{"formula": "Ta2Pt2GeSi", "sg": "Pmc21", "xc": "DFT-PBEsol", "calculated band gap Eg [eV]": 0.00}
{"formula": "BaCa2AlO4F", "sg": "I4/mcm", "xc": "DFT-HSE06", "calculated band gap Eg [eV]": 6.42}
{"formula": "YHBrI", "sg": "P3̄m1, no. 164", "xc": "r2SCAN+D3(BJ)", "calculated band gap Eg [eV]": 3.52}
{"formula": "SnZn₂Ag₄SiO₈", "sg": "P1, no. 1", "case": "-2.4% biaxial strain in the (100) plane, other dimensions held", "xc": "evGW0@r2SCAN", "calculated band gap Eg [eV]": 1.59}
{"formula": "C14H16Ag2N6O8", "sg": "P-1", "case": "at 4 GPa", "xc": "GW (G0W0@r2SCAN)", "calculated band gap Eg [eV]": 4.53}
{"formula": "InCo2AsP", "sg": "Fmm2", "xc": "DFT-HSE06", "calculated band gap Eg [eV]": 0.00}
{"formula": "molybdenum phosphide MoP₂", "sg": "Cmc2₁, no. 36", "case": "at 9 GPa", "experimental value": "MoP2 (orthorhombic Cmc21) at ambient pressure: band gap = 0 eV (metallic, no gap)", "xc": "PBEsol+DMFT", "calculated band gap Eg [eV]": 0.00}
{"formula": "NdYIn₂Al₄ intermetallic", "sg": "P4/mmm, no. 123", "xc": "LDA+U", "calculated band gap Eg [eV]": 0.00}
{"formula": "Ba3ZnAs2O", "sg": "P4/mmm", "xc": "DFT-HSE06", "calculated band gap Eg [eV]": 1.09}
{"formula": "MgSiO3", "sg": "P21/c", "case": "+3% biaxial strain in the (100) plane, other dimensions held", "experimental value": "unstrained MgSiO3 (enstatite, Pbca): band gap = 8.8 eV (300 K, normal-incidence specular reflectance)", "xc": "optB86b-vdW", "calculated band gap Eg [eV]": 4.78}
{"formula": "Rh3GaC", "sg": "Pm-3m", "xc": "PBEsol+DMFT", "calculated band gap Eg [eV]": 0.00}
{"formula": "PtZrSnSe6", "sg": "P312", "case": "on the lattice of HfZrSnSe6", "xc": "DFT-r2SCAN", "calculated band gap Eg [eV]": 0.70}
{"formula": "Mo5Ge3", "sg": "I4/mcm", "experimental value": "band gap = 0 eV (metallic, no gap)", "xc": "DFT-HSE06", "calculated band gap Eg [eV]": 0.00}
{"formula": "CuSrSeF", "sg": "P4/nmm, no. 129", "experimental value": "CuSrSeF (P4/nmm): band gap = 2.8 eV (film, UV-vis-NIR optical transmission)", "xc": "DFT-PBEsol", "calculated band gap Eg [eV]": 1.30}
{"formula": "VS2H", "sg": "R3m", "xc": "B1WC", "calculated band gap Eg [eV]": 1.89}
{"formula": "C₁₄H₁₈Br₂N₂Pd", "sg": "P1̄, no. 2", "xc": "r2SCAN+D3(BJ)", "calculated band gap Eg [eV]": 2.48}
{"formula": "MgZnSiAl₂", "sg": "I4mm, no. 107", "xc": "r2SCAN+SOC", "calculated band gap Eg [eV]": 0.00}
{"formula": "Ti₅Mo₃ intermetallic", "sg": "P4/mmm, no. 123", "case": "-1.5% uniaxial strain along [001]", "experimental value": "unstrained Ti0.625Mo0.375 (alloy, bcc, Im-3m): band gap = 0 eV (a metal, no gap)", "xc": "DFT-HSE06", "calculated band gap Eg [eV]": 0.00}
{"formula": "Ba2CdBi2", "sg": "Cmc21", "xc": "DFT-HSE06", "calculated band gap Eg [eV]": 0.48}
{"formula": "tetragonal Cr₂B", "case": "-2% biaxial strain in the (001) plane", "experimental value": "unstrained Cr2B (tetragonal, I4/mcm): band gap = 0 eV (metallic, no gap)", "xc": "DFT-HSE06", "calculated band gap Eg [eV]": 0.00}
{"formula": "barium platinum bismuth oxide BaPtBiO₆", "sg": "P312, no. 149", "xc": "LAK", "calculated band gap Eg [eV]": 0.00}
{"formula": "Pd₅Cu₃ intermetallic", "sg": "I4mm, no. 107", "xc": "DFT-r2SCAN", "calculated band gap Eg [eV]": 0.00}
{"formula": "CaHfPb2O6", "sg": "F-43m", "xc": "revM11", "calculated band gap Eg [eV]": 9.78}
{"formula": "cubic perovskite AlLaO₃", "experimental value": "AlLaO3 (perovskite): band gap = 5.6 eV (d-state bandgap)", "xc": "PBE0@PBE", "calculated band gap Eg [eV]": 5.84}
{"formula": "Sr₃BaLiB₃N₆", "sg": "R3̄m, no. 166", "xc": "DFT-HSE06", "calculated band gap Eg [eV]": 3.37}
{"formula": "Pb2VO4", "sg": "I4/mmm", "case": "on the lattice of Ba2VO4", "xc": "DFT-HSE06", "remark": "doubtful", "calculated band gap Eg [eV]": 1.94}
{"formula": "ZnMg₃Ge₈O₂₀", "sg": "Pm, no. 6", "xc": "DFT (LDA)", "calculated band gap Eg [eV]": 2.55}
{"formula": "MgTiRh₄Zn₂ intermetallic", "sg": "P4/mmm, no. 123", "xc": "DFT-HSE06", "calculated band gap Eg [eV]": 0.00}
{"formula": "YIrAgAl5", "sg": "C2/m", "case": "+2% uniaxial strain along [010]", "xc": "DFT-HSE06", "calculated band gap Eg [eV]": 0.00}
{"formula": "Re₂Sn₂Se₅Te₃", "sg": "P3m1, no. 156", "case": "at 2 GPa", "xc": "rev-vdW-DF2", "calculated band gap Eg [eV]": 0.00}
{"formula": "C2Cl4N3Bi", "sg": "Cmcm", "xc": "HSE06+D3(BJ)", "calculated band gap Eg [eV]": 0.00}
{"formula": "Rb3Cs3Cd6AsP5", "sg": "P31m", "xc": "DFT (LDA)", "remark": "doubtful: the gap is so narrow that the bands may be crossed or inverted", "calculated band gap Eg [eV]": 0.02}